Computed values

Compound & Space group & Case & Method & Remark & Result & observed \\
\hline
strontium platinum chloride (SrPtCl$_6$) & #166 & - & rVV10 & - & mean atomic volume 25.5 Å³ per atom & - \\
Fr2NiF6 & Fm-3m & +1.5% biaxial strain in the (001) plane & BEEF-vdW & doubtful & electron effective mass m* 4.88 m_e & - \\
CoIrPt4Al8 & C2/m & -2.4% biaxial strain in the (010) plane & PBEsol & - & mean atomic volume 14.4 Å³ per atom & - \\
monoclinic Ba$_2$BiTaO$_6$ & - & -4.5% [010] uniaxial strain, lateral dimensions fixed & HSE06 & - & mean nearest-neighbour (NN) spacing 2.141 angstrom; minimum first-shell coordination distance d$_{min}$ of Ta 1.966 angstrom; maximum distance from Ta to its first-shell neighbors 1.996 angstrom & - \\
CdZrSi$_2$O$_7$ & #5 & -4.5% [100] uniaxial strain & LDA & - & theoretical direct gap E$_g$,dir 3.709 eV & - \\
calcium tungsten oxide (Ca$_3$WO$_6$) & #225 & at a pressure of 3 GPa & PBEsol & doubtful & direction-averaged hole mass m$_h$ (harmonic mean) 1.462 m_e & - \\
Bi$_4$Ge$_3$O$_{12}$ & #139 & +3% [110] uniaxial strain & HSE06+D3(BJ) & - & strong-absorption onset (α = 10 μm⁻¹) 4.849 eV; reflectivity R(λ = 589 nm) 16.68 %; optical constant n at 589 nm 2.381; optical extinction coefficient at a wavelength of 589 nm 0.000; optical constant n at 193 nm 2.940; optical extinction coefficient at a wavelength of 193 nm 1.654 & unstrained Bi4Ge3O12 (I-43d): refractive index = 2.15 (298 K) \\
magnesium carbide (Mg$_2$C$_3$) & #12 & - & HISS & - & theoretical VBM–CBM gap 2.65 eV & - \\
potassium copper vanadium oxide (KCu$_3$V$_4$O$_{12}$) & #148 & - & PBE+U & - & magnetic moment per atom 0.00 μ_B/atom & - \\
barium gold bismuth phosphide (Ba$_4$Au$_2$BiP) & #47 & - & PBEsol & - & lowest optical-branch frequency at the BZ center (negative for an imaginary mode) 27.33 1/cm & - \\
Fe6In2SnPb3 & Imm2 & at 3 GPa & r2SCAN & not the ground state & magnetic moment per atom 1.19 μ_B/atom & - \\
intermetallic Rh$_5$Co & #123 & -2% [001] uniaxial strain & MACE-MPA-0 (machine-learned potential) & - & mean atomic volume 13.7 Å³ per atom & - \\
Hg3STe2 & C2 & C2 order with 48% unlike pairs & MACE-MPA-0 (machine-learned potential) & doubtful: a label or description may not fit the structure that was computed & energy relative to the C2 ordering with 38% unlike pairs -1.675 meV per atom & - \\
rubidium copper silver selenide (RbCuAg$_2$Se$_2$) & #12 & - & HISS+SOC & - & theoretical VBM–CBM gap 2.90 eV & - \\
intermetallic HfVNi$_4$ & #59 & - & mTASK & - & electronic density of states near the Fermi level (within about 0.4 eV) 0.607 states/eV per atom & - \\
C9H3Cl2NO2S & C2/c & at 1.5 GPa & PET-OMAD-S+D3(BJ) (machine-learned potential) & - & mean atomic volume 11.4 Å³ per atom & C9H3Cl2NO2S (C2/c) at ambient pressure: volume = 13.11 Å³/atom (120 K, diffraction) \\